Q: What does optB88-vdW give for the (0 0 1) facet of Pd (11.6 Å thin film) (remark: doubtful: it includes the strain energy of another functional's geometry)?
A: The surface energy σ is 1.7 J m⁻².
Experiment gives Pd (fcc, Fm-3m) a mean surface energy of 2.1 J/m².

Task: estimate the PBE+D3 result for a (110) film of InP (about 8 Å thick, with As for the outermost P).
Answer: calculated band gap Eg 1.1 eV

Task: estimate the DFT-HSE06 result for the (0001) facet of Fe₂O₃ (#167) (8.8 Å thin film).
Answer: max. atomic spin moment ms 3.570 μB

Q: What does DFT-r2SCAN give for a (110) slab of BSb (around 8 angstroms thick, outermost antimony swapped out for phosphorus)?
A: The valence band maximum below the vacuum level is 5.0 eV.

Q: What does PBE+D3(BJ) give for a free-standing 2D crystal of HfTiS₂Se₂ (#6) (1 ML)?
A: The cleavage energy is 0.5 J m⁻².

Q: What does DFT-PBEsol give for a free-standing 2D crystal of AlIn₄GaSe₆?
A: The calculated band gap Eg is 1.4 eV.

Q: What does PET-OMat-S (machine-learned potential) give for CdFe3O4 (Fmmm) (remark: not the ground state)?
A: The volume per atom is 14 Å^3/atom.

Q: What does DFT-r2SCAN give for LiHS (#26)?
A: The unit-cell edge length a is 6.081 Å, the unit-cell parameter b is 3.921 Å and the lattice parameter c is 7.834 Å.
As measured, it has a = 6.149, b = 3.938, c = 7.834 Å (diffraction, on the paper's own axes).

Task: estimate the DFT (LDA) result for a free-standing 2D crystal of Li₃AuH₄O₄ (#8) (2-layer slab) (remark: doubtful).
Answer: CBM depth below vacuum 4.0 eV

Q: What does PBE+D3(BJ) give for BaSr2Sn3O9 (P-3m1)?
A: The volume per atom is 14 Å^3/atom.

Q: What does rev-vdW-DF2 give for a free-standing 2D crystal of CdMnCl₄ (#12) (2-layer slab)?
A: The cleavage energy is 0.2 J m⁻².

Task: estimate the MACE-MPA-0 (machine-learned potential) result for a Mg substitutional on Ag (Mg(Ag)) (next to 12 Ag) in LiAg₇ (#225) (1 out of 28).
Answer: ΔE_sub -0.7 eV